When unstrained ScNbO4 (monoclinic wolframite-type, P2/c) is measured, the band gap is 4.8 eV (powder, UV-vis diffuse reflectance). hybrid DFT (HSE06) gives ScNbO4 (space group Pnc2) (on the lattice of AlNbO4) a calculated smallest valence-to-conduction band gap at the same k-point of 4.734 eV. GW (G₀W₀@r2SCAN) gives Ba2Ca2SiGeTe8 (space group Pm) a calculated smallest valence-to-conduction band gap at the same k-point of 1.865 eV. PBEsol+SOC gives ordered Cs0.5K0.5Br0.5I0.5 (space group R3m, no. 160) (+1% [0001] uniaxial strain) a calculated smallest valence-to-conduction band gap at the same k-point of 3.333 eV. DSH predicts that ordered Mg0.4Cd0.6S0.2Se0.8 (space group Imm2, no. 44) has a calculated smallest valence-to-conduction band gap at the same k-point of 3.001 eV. In experiments on LiMgN (alloy, Fm-3m), the band gap is 3.3 eV. HSE12 gives LiMgN (space group Pnma) a calculated smallest valence-to-conduction band gap at the same k-point of 3.842 eV. DFT (LDA) gives MgAs2 (space group I4122) a calculated smallest valence-to-conduction band gap at the same k-point of 0.698 eV. hybrid DFT (HSE06) predicts that ordered In0.4Al0.6P0.8Sb0.2 (space group R3m, no. 160) (-1% biaxial strain parallel to (11-20)) has a calculated smallest valence-to-conduction band gap at the same k-point of 1.295 eV, a strain-induced change in total energy of 2.290 meV/atom and a mean in-plane stress σ∥ (positive = tensile) of -1.526 GPa. DD-r2SCANH gives ordered Mg0.5Hg0.5Se (space group P21/m, no. 11) a calculated smallest valence-to-conduction band gap at the same k-point of 1.552 eV. Measurements on ZnP2 (P41212) find a smallest direct gap of 2.46 eV (optical spectra). DFT (PBEsol) gives zinc diphosphide (ZnP2) (space group I4122, no. 98) a calculated smallest valence-to-conduction band gap at the same k-point of 1.897 eV. r2SCANh predicts that half-Heusler NbRhSn (+1.5% uniaxial deformation along [111], cell otherwise fixed) has a calculated smallest valence-to-conduction band gap at the same k-point of 1.571 eV. DFT (LDA) gives CaLaAgS3 (space group P21/m, no. 11) a calculated smallest valence-to-conduction band gap at the same k-point of 1.183 eV. HSE12s predicts that ZrSSe (space group P3m1, no. 156) (under biaxial strain of +3% in the (0001) plane, other dimensions fixed) has a calculated smallest valence-to-conduction band gap at the same k-point of 2.037 eV.